First-principles data

EAM (force field) predicts that FeNi6Pt (space group P4/mmm) has a volume of 11.2 Å³/atom.
PBE+U gives CrFe3O8V2 (space group R-3m) a formation energy of -2.00 eV/atom.
r2SCAN+D3(BJ) gives Al4N3Sb (space group P3m1) a mean distance to the nearest neighbour of 2.062 Å, a lattice constant a of 3.133 Å and a mean distance from the Sb site to its first shell of neighbours of 2.966 Å.
PBEsol predicts that rock-salt BrK (space group Fm-3m) has a static dielectric constant of 5.2. When it is measured, the static permittivity is 4.78 (298 K, at 2 MHz).
PBE gives CrF2 (space group P21/c) an electron effective mass of 2.53 m_e.
PBEsol+U gives FePI (space group Pmn21) (-1% uniaxial strain along [010]) an energy relative to the unstrained cell of 0.737 meV/atom and a uniaxial stress, positive in tension of -1.339 GPa.
PBEsol gives beta-tridymite SiO2 (space group P63/mmc) (-1% uniaxial strain along [1-100]) a calculated smallest direct gap of 5.474 eV. As measured, unstrained SiO2 (P42/mnm) has an optical gap of 8.75 eV (single crystal, 290 K, optical absorption threshold).
SevenNet-0+D3(BJ) (machine-learned potential) predicts that ordered GaTe0.5Se0.5 (space group R3m) (at a pressure of 8 GPa) has a lowest optical phonon at the zone centre (negative if imaginary) of 34.07 cm⁻¹.
r²SCAN gives Co3GaNbTa (space group P-6m2) (-0.8% strain applied along the [0001] axis) a density of states within about 0.4 eV of the Fermi level of 1.173 states/eV per atom.
r2SCAN+D3(BJ) gives SSeSn (space group P-3m1) (remark: without LO-TO splitting) a highest zone-center phonon of 333 cm-1.
MEAM (force field) predicts that PdCu5 (space group C2/m) (+1.6% biaxial strain in the (010) plane) has an energy relative to the unstrained cell of 4.182 meV/atom and a mean in-plane stress, positive in tension of 3.440 GPa.
r²SCAN predicts that Cr2Cs4S5 (space group Cm) has a magnetic moment of 0.55 μB/atom.